DFT-PBEsol run on TaZrCN [P4/mmm, tetragonal], +0.8% [001] uniaxial strain finished: electronic density of states near the Fermi level (within about 0.2 eV) = 0.326 states/eV per atom, avg. Fermi velocity v_F = 8.752 10⁵ m/s, strain energy = 1.112 meV atom⁻¹, σ (uniaxial, tension positive) = 4.457 GPa
WC run on CaCu5-type LaCo5 [P6/mmm], +1.5% biaxial strain in the (0001) plane finished: electronic density of states near the Fermi level (within about 0.2 eV) = 1.695 states/eV per atom, spin polarization near E_F = -80.18 %, largest atomic spin magnetic moment = 1.504 μ_B; vs expt.: unstrained LaCo5 (P6/mmm): ordered moment = 1.76 μB (for Co, 293 K, time-of-flight neutron powder diffraction)